Simulation summary

Task: estimate the r2SCAN result for GaAlTe3 [Cc].
Answer: calculated band gap Eg 1.2 eV

Q: What does r2SCAN+rVV10 give for Sr6Nb2O11 [P1]?
A: The calculated band gap Eg is 4.0 eV.

Q: What does r2SCAN give for K3Ta12O31 [Pm]?
A: The calculated band gap Eg is 0.0 eV.

Task: estimate the HSE06 result for Tl2Ag2GeTe4 [Fmm2].
Answer: calculated band gap Eg 0.7 eV

Q: What does DD-r2SCANH with spin-orbit coupling give for Tl6TeS2 [P31m]?
A: The calculated band gap Eg is 1.1 eV.

Task: estimate the vdW-DF-cx result for Sc3S4 [R3m].
Answer: calculated band gap Eg 0.0 eV

Task: estimate the HSE06 result for scheelite-type LiScF4.
Answer: calculated band gap Eg 8.8 eV

Task: estimate the HSE06 result for Mg4ZnSe5 [P21].
Answer: calculated band gap Eg 3.4 eV

Task: estimate the an optimally tuned hybrid result for Li3PS4 [Pmn21].
Answer: calculated band gap Eg 5.0 eV

Q: What does G0W0 with spin-orbit coupling give for Zr3SnO8 [P1]?
A: The calculated band gap Eg is 5.5 eV.

Q: What does DD-r2SCANH with spin-orbit coupling give for BiCd2O2(AsO4) [Cmc21]?
A: The calculated band gap Eg is 4.7 eV.

Task: estimate the HSE06 result for Hg2Mo2O7 [P-1].
Answer: calculated band gap Eg 3.0 eV

Q: What does r2SCAN give for Zr3TlO [Cmcm]?
A: The calculated band gap Eg is 0.0 eV.

Task: estimate the r2SCAN+U result for Na5Co3F12 [P-1].
Answer: calculated band gap Eg 0.4 eV

Q: What does r2SCAN+rVV10 give for Bi(TeO3)I [P21/c]?
A: The calculated band gap Eg is 2.7 eV.

Q: What does HSE06 give for K2GeTe4 [P21/c]?
A: The calculated band gap Eg is 1.9 eV.

Task: estimate the HSE06 result for Sr2Mg2Sb3 [C2/m].
Answer: calculated band gap Eg 0.8 eV

Q: What does r2SCAN+U give for LiNiC3O6 [P-31m]?
A: The calculated band gap Eg is 3.6 eV.

Q: What does HSE06 give for MgSbO3 [R3]?
A: The calculated band gap Eg is 3.1 eV.

Task: estimate the G0W0 with spin-orbit coupling result for ZnBeO2 [Pna21].
Answer: calculated band gap Eg 5.7 eV

Task: estimate the HSE06 result for AlSe [P63/mmc].
Answer: calculated band gap Eg 1.8 eV

Task: estimate the r2SCANh result for GaGeO3 [P-31m].
Answer: calculated band gap Eg 3.9 eV

Task: estimate the HSE06+D3 result for ZrSe2 [P-3m1].
Answer: calculated band gap Eg 0.5 eV
In experiments on it, the band gap is 1.18 eV.

Q: What does HSE06 give for 10H-SiC [P3m1]?
A: The calculated band gap Eg is 2.9 eV.
In experiments on SiC (6H, P63mc), the band gap is 3.0 eV (indirect).

Task: estimate the HSE06 result for Zn2SeS [P-4m2].
Answer: calculated band gap Eg 2.8 eV

Q: What does evGW0 give for SrZn2O3 [Immm]?
A: The calculated band gap Eg is 3.6 eV.

Q: What does r2SCAN+rVV10 give for Dy2Ni2In [P4/mbm] (remark: 4f levels left out)?
A: The calculated band gap Eg is 0.0 eV.

Q: What does HSE06 give for antiperovskite Sr3SbN [Pm-3m]?
A: The calculated band gap Eg is 0.9 eV.
In the lab, Sr3SbN (Pm-3m) shows an optical gap of 1.15 eV (at an unstated temperature, by diffuse reflectance, on a powder).

Q: What does HSE06 give for thortveitite-type Y2Si2O7?
A: The calculated band gap Eg is 6.6 eV.

Q: What does r2SCAN give for Y4ThAs5 [Immm]?
A: The calculated band gap Eg is 0.0 eV.

Q: What does HSE06 give for ZnAlAsSe [R3m]?
A: The calculated band gap Eg is 2.5 eV.

Q: What does r2SCAN give for arsenopyrite-type RuSbTe?
A: The calculated band gap Eg is 0.9 eV.
Measurements on RuSbTe (P21/c) find a band gap of 0.5 eV (thermal gap, from data above 500 K, resistivity vs temperature).